## KLaHf2O6 (Amm2)
PBE0 results
calculated band gap: 5.85 eV

## InSbSe3 (Immm)
PBEsol results
calculated band gap: 0.00 eV
measured: InSbSe3 (Pnma): band gap = 0.92 eV (optical measurement)

## HfTi2Ni2Si3 (Pm)
PBEsol results
shortest distance from Si to its first shell of neighbours: 2.269 Å
longest distance from Si to its first shell of neighbours: 2.918 Å

## WMoSi4 (Cmme)
TPSS results
volume: 13.4 Å³/atom

## Cu2GaAlO4 (C2/m)
PBEsol results
calculated smallest direct gap: 1.444 eV

## ZrTiO4 (P-4m2), at 20 GPa
r2SCAN results
remark: doubtful
mean electron mass: 1.04 m_e

## NiSiF6 (P4/mmm)
rev-vdW-DF2 results
volume: 14.7 Å³/atom

## zhangpeishanite (BaFCl)
r2SCAN results
volume: 23.3 Å³/atom
measured: volume = 23.25 Å³/atom (diffraction)